DFT results

crystal & space group & case & method & remark & volume per atom [A^3/atom] & measured \\
\hline
Au2CdSnSeTe3 & Cm & - & vdW-DF3-opt2 & doubtful: the cells may differ in a second way, such as a distortion that only some of them made, so their differences needn't come from the stated change & 31.7 & - \\
Ga7AsSb6 & R3m & - & DFT (r2SCAN) & - & 28.0 & - \\
Lu2SiO5 & I4_1/amd & - & mBEEF & - & 14.0 & Lu2SiO5 (C2/c): volume = 12.86 Å³/atom (293 K, diffraction) \\
KTlSeS & Ima2 & - & DFT-PBEsol & - & 27.0 & - \\
ordered GaP0.6As0.4 & Imm2 & - & DFT (LDA) & - & 20.7 & - \\
NaGeCl3 & R3c & +0.75% biaxial strain in the (0001) plane & vdW-DF2 & - & 28.1 & - \\
BaPtP & P-6m2 & - & hybrid DFT (HSE06) & - & 24.1 & - \\
CuNiSn4 & R-3m & - & PET-OMat-S (machine-learned potential) & - & 21.8 & - \\
ordered Mg0.25Zn0.25Cd0.5Te & Cm & +1.5% biaxial strain in the (010) plane & DFT (r2SCAN) & - & 33.7 & - \\
Sc2HfCu & P4/mmm & -0.5% uniaxial strain along [001] & DFT (r2SCAN) & - & 20.0 & - \\
InGa5Sb6 & P3m1 & - & HSE12s & - & 29.9 & - \\
ordered Ga2.5Al0.5N2P & P3m1 & - & PET-MAD-S 1.6 (machine-learned potential) & - & 13.8 & - \\
BaCd2Ge2 & Fmmm & - & HISS & - & 24.9 & BaCd2Ge2 (I4/mmm): volume = 25.03 Å³/atom (298 K, diffraction) \\
Hg3Zn3S4Se2 & P3m1 & - & WC & - & 23.4 & - \\
Zn2SnS2Se & P3m1 & - & HSEsol & - & 24.7 & - \\
ordered In0.5Ga0.5P0.25Sb0.75 & P3m1 & - & r2SCAN+SOC & - & 29.8 & - \\
ordered Sn0.25Si0.25Ge0.5 & Fmm2 & +1.5% biaxial strain in the (010) plane & PET-OMat-S (machine-learned potential) & - & 27.9 & - \\
AlIn2Se2S2 & C2/m & - & DFT (r2SCAN) & - & 22.1 & - \\
BaZrAsPO8 & Cm & -0.8% biaxial strain in the (001) plane & DFT (r2SCAN) & - & 15.3 & - \\
Al3N2P & P3m1 & - & DFT-PBEsol & - & 13.2 & - \\
ordered CaAs0.25P2.75 & P1 & -1% biaxial strain in the (100) plane & DFT-PBEsol & - & 20.8 & - \\
HfZr2MoN4 & Pmmm & - & DFT (r2SCAN) & - & 11.5 & - \\
ZrRu3B & Pm-3m & - & mBEEF & - & 13.6 & - \\
KBe2BO3F2 & R32 & -2.25% biaxial strain in the (10-10) plane & DFT (r2SCAN) & - & 11.2 & unstrained KBe2BO3F2 (R32): volume = 11.78 Å³/atom (diffraction) \\